First-principles data

formula & space group & system & method & mean atomic volume [A^3/atom] & expt. \\
\hline
InScAsI & P-6m2 & - & rev-vdW-DF2 & 32.2 & - \\
AlCu & P4/mmm & +2.25% biaxial strain in the (001) plane & r²SCAN & 13.1 & unstrained AlCu (C2/m): volume 14.03 Å³/atom (diffraction) \\
MgGd₄Ru intermetallic & F4̄3m & - & PBE+U & 28.1 & - \\
ordered Ga₀.₂₅Al₀.₇₅As & Pm & - & GGA-PBE & 23.6 & - \\